Simulation summary

| Formula | Symmetry | System | expt. | Method | Remark | Result |
|---|---|---|---|---|---|---|
| In2PAs | P-4m2 | Pb dopant on an In site (PbIn), 6.25% Pb | - | PBEsol | doubtful | M_tot per cell 0.500 μB; maximum site-projected spin moment 0.057 μB |
| Zn2NCl | P3m1 | - | - | PBE+D3(BJ) | doubtful | shear modulus (VRH average) 16.06 GPa; polycrystalline Young's modulus (Hill) 43.46 GPa; elastic modulus C11 131.1 GPa; elastic modulus C12 68.94 GPa; elastic modulus C13 13.36 GPa; elastic modulus C33 56.24 GPa |
| tetragonal SrTiO3 | I4/mcm | (100) slab, 11.1 Å film | SrTiO3 (cubic perovskite, Pm-3m): ionisation energy = 7.5 eV ((001) face, photoelectron spectroscopy) | PBE+U | - | IP 5.9 eV |
| orthorhombic PtSi | - | (010) slab, 5.4 Å film | - | PBEsol | - | surface energy σ 1.7 J m-2 |